CuNb (R-3m), cell parameters taken from MoCu by PBE+SOC -> density of states N(E) averaged over approximately E_F ± 0.2 eV 0.768 states/eV per atom, Fermi-surface average of v_F 5.747 10⁵ m/s
Hf3S4Se2 (P3m1) by rev-vdW-DF2 -> heat of formation -1.60 eV/atom
L10 AuCu (P4/mmm), -2% biaxial strain in the (001) plane by GGA-PBE -> lowest ω_opt(Γ) (< 0 if imaginary) 135.8 cm⁻¹
Al2Ga2N3P (Cm), [010] axis strained uniaxially by +3.6% by MACE-MPA-0 (machine-learned potential) -> cell volume per atom 13.7 Å^3/atom
CoFe3Ni7Pd (Pmm2) by GGA-PBEsol -> magnetization M 1.25 μ_B/atom
CuNi3 (Cmmm) by GGA-PBEsol -> cell length a 4.927 Å, unit-cell edge length b 6.992 Å, unit cell dimension c 2.456 Å, density 9.405 g/cm³, average nearest-neighbor distance ⟨d_NN⟩ 2.456 Å
cubic SrRuO3 (Pm-3m), at 7.5 GPa by r²SCAN -> density of states N(E) averaged over approximately E_F ± 0.2 eV 0.231 states/eV per atom, spin polarization near the Fermi level -64.87 %, largest single-site spin moment (m_max) 1.436 μ_B [lab value: SrRuO3 (Pnma) at ambient pressure: ordered moment 1.4 μB (for Ru, neutron powder diffraction)]
NiSnTe2 (R-3m) by GGA-PBE -> theoretical bandgap energy 0.00 eV
Co2Si6V (P-3m1) by GGA-PBE -> heat of formation -0.33 eV/atom
Hf5N6Zr (P-6m2), biaxially strained by -3% in the (0001) plane, cell otherwise fixed by GGA-PBEsol -> density of states N(E) averaged over approximately E_F ± 0.4 eV 0.259 states/eV per atom, ΔE vs. the undeformed cell 50.62 meV/atom, direction-averaged in-plane stress σ_ip (positive for tension) -24.12 GPa
AgRu2Ta (Fm-3m) by GGA-PBE -> density of states N(E) averaged over approximately E_F ± 0.2 eV 1.375 states/eV per atom, Fermi-surface average of v_F 2.847 10⁵ m/s
TiTa (Cmmm), +2% biaxial strain in the (001) plane by EAM (force field) -> ΔE vs. the undeformed cell 10.86 meV/atom, direction-averaged in-plane stress σ_ip (positive for tension) 4.673 GPa
BrCl3Li4 (C2/m), biaxially strained by +2.4% in the (010) plane, cell otherwise fixed by GGA-PBE (remark: doubtful) -> harmonic mean of the directional hole effective masses 1.101 m0
B1 AsIn, +0.8% biaxial strain parallel to (111) by GFN1-xTB (tight binding) -> lowest ω_opt(Γ) (< 0 if imaginary) 204.7 cm⁻¹
rock salt AgBr, biaxially strained by +1% in the (111) plane, cell otherwise fixed by HSE -> theoretical direct band gap 3.894 eV [lab value: unstrained AgBr (phase not stated): smallest direct gap 4.44 eV (4.2 K, exciton peak plus binding energy, optical absorption)]
HgMnSeTe (R-3m) by DFT-LDA -> density 8.844 g/cm³, average nearest-neighbor distance ⟨d_NN⟩ 2.680 Å, cell length a 3.484 Å, unit cell dimension c 49.53 Å, average distance from the Hg site to its 6 nearest neighbors 3.327 Å
cubic NNb by RPBE -> density of states N(E) averaged over approximately E_F ± 0.2 eV 0.516 states/eV per atom
Mn3Ni3P2Sb (P-6), +2.4% biaxial strain parallel to (0001) by GGA-PBE -> magnetization M 0.78 μ_B/atom
TiSnS2Se2, sheet by GGA-PBE -> DOS at E_F 0.189 states/eV per atom
As3B4In4P5 (Pmm2) by PBE+D3 -> density of states N(E) averaged over approximately E_F ± 0.4 eV 0.102 states/eV per atom
rock-salt TiC (Fm-3m) by GGA-PBEsol -> density of states N(E) averaged over approximately E_F ± 0.2 eV 0.151 states/eV per atom, Fermi-surface average of v_F 5.622 10⁵ m/s, Hill-averaged shear modulus G_H 187.8 GPa, E_Hill 457.4 GPa, elastic modulus C11 560.9 GPa, elastic modulus C12 124.5 GPa [lab value: shear modulus 186 GPa (face centered cubic), Young's modulus 448 GPa (cubic), C11 500 GPa (cubic, single crystal, 298 K), C12 113 GPa (cubic, single crystal, 298 K)]
NbTe2, sheet by GGA-PBE -> density of states N(E) averaged over approximately E_F ± 0.2 eV 0.756 states/eV per atom
TaMoC2 (R-3m), at 9 GPa by PET-MAD-S 1.6 (machine-learned potential) -> cell volume per atom 10.4 Å^3/atom
alpha-O3Rh2, +3% biaxial strain parallel to (0001) by GGA-PBEsol -> ΔE vs. the undeformed cell 18.19 meV/atom, direction-averaged in-plane stress σ_ip (positive for tension) 9.290 GPa